Computed values

| formula | symmetry | case | theory | remark | result | observed |
|---|---|---|---|---|---|---|
| YIrSi3 | #107 | - | GGA-PBEsol | - | lowest optical phonon at the zone centre (negative if imaginary) 111.7 cm⁻¹ | - |
| Na3In3Se2S4 | #12 | - | SOGGA11 | - | formation energy -0.79 eV/atom | - |
| RbAuS | #63 | - | PET-OMAD-S (machine-learned potential) | - | shear modulus (Hill average) 6.42 GPa; Young's modulus (Hill average) 16.82 GPa; Poisson's ratio (Hill average) 0.309; longitudinal speed of sound in a polycrystal 1.982 km/s; transverse speed of sound in a polycrystal 1.042 km/s; elastic Debye temperature 112.4 K | - |
| Rb3KI4 | #65 | -3% biaxial strain in the (001) plane, other dimensions held | r2SCANh | - | theoretical smallest direct gap 5.115 eV | - |
| Cr3Si | #225 | +1.6% uniaxial strain along [001], other dimensions held | PBEsol+DMFT | - | largest lasting moment of a d shell in the paramagnet 0.695 μB; largest instantaneous moment of a d shell 2.136 μB; mass enhancement of the quasiparticles 1.692 | - |
| γ′-Ni3Al | #221 | +1.6% biaxial strain in the (001) plane, other dimensions held | GGA-PBEsol | - | density of states within about 0.2 eV of the Fermi level 0.910 states/eV per atom; mean Fermi velocity 2.345 10⁵ m/s; spin polarisation near the Fermi level -41.84 %; largest spin moment on one atom 0.267 μB; energy relative to the unstrained cell 7.333 meV/atom; mean in-plane stress, positive in tension 6.478 GPa | unstrained Ni3Al (cubic Cu3Au type (L1_2), Pm-3m): ordered moment 0.075 μB (for Ni, magnetisation) |
| Pt2Zn4AlSi | #187 | - | DFT-LDA | doubtful: it includes the strain energy of another functional's geometry | formation energy -0.51 eV/atom | - |
| GaAl2P3 | #156 | - | GFN1-xTB (tight binding) | - | volume 21.8 Å³/atom | - |
| InGaSSe | #160 | - | vdW-DF-cx | - | volume 25.8 Å³/atom | - |
| InGaNAs | #26 | - | GGA-PBEsol | - | lowest optical phonon at the zone centre (negative if imaginary) 62.32 cm⁻¹ | - |
| TiGeSi | #22 | - | HSE06 hybrid DFT | doubtful: it includes the strain energy of another functional's geometry | formation energy -0.49 eV/atom | - |
| In2AlGaSe4 | #121 | - | r2SCAN+SOC | - | volume 25.7 Å³/atom | - |
| Zn5NiV4O16 | #12 | - | r2SCAN meta-GGA | - | highest zone-centre vibration of the computed cell 891.6 cm⁻¹; largest spin moment on one atom 1.652 μB; energy of mixing from Zn3V2O8 and Ni3V2O8 in the Cmce structure 1.178 meV/atom | - |
| NiCu7 | #225 | on the lattice of PdCu7 | r2SCAN+rVV10 | - | net magnetic moment 0.00 μB/atom | - |
| Mg2HgZn3Se6 | #156 | - | r2SCAN meta-GGA | - | volume 25.0 Å³/atom | - |
| BaLaZn2Sb2 | #164 | - | PET-MAD-S 1.6 (machine-learned potential) | - | volume 28.8 Å³/atom | - |
| Hf4S5Te3 | #6 | - | r2SCAN+D3(BJ) | - | shortest distance from Te to its first shell of neighbours 2.872 Å; longest distance from Te to its first shell of neighbours 2.893 Å | - |
| W2Co3Al | #65 | -1.2% biaxial strain in the (001) plane | HSE06 hybrid DFT | - | density of states within about 0.2 eV of the Fermi level 0.357 states/eV per atom; energy relative to the unstrained cell 5.986 meV/atom; mean in-plane stress, positive in tension -6.253 GPa | - |
| InGa4As2Sb3 | #44 | - | PBEsol+D3(BJ) | doubtful: it includes the strain energy of another functional's geometry | formation energy -0.10 eV/atom | - |
| CsScCdCl6 | #149 | - | HSE06 hybrid DFT | - | theoretical smallest direct gap 5.187 eV; shear modulus (Hill average) 6.00 GPa; Young's modulus (Hill average) 15.90 GPa; elastic constant C11 30.94 GPa; elastic constant C12 15.38 GPa; elastic constant C13 9.79 GPa | - |
| AgAlS2 | #156 | - | DFT-LDA | - | theoretical smallest direct gap 1.919 eV | AgAlS2 (chalcopyrite, I-42d): band gap 3.13 eV |
| Ag2SiS3 | Cc | -2% uniaxial strain along [010] | r2SCAN+D3(BJ)-ATM | - | mean electronic relative permittivity 6.267; long-wavelength refractive index (mean over directions) 2.503 | - |
| BaIrNiCu | #160 | -0.8% biaxial strain in the (0001) plane | HSE06 hybrid DFT | doubtful | mean Fermi velocity 5.704 10⁵ m/s | - |
| In2Al2PSb3 | #115 | - | PET-OMAD-S (machine-learned potential) | - | formation energy -0.11 eV/atom | - |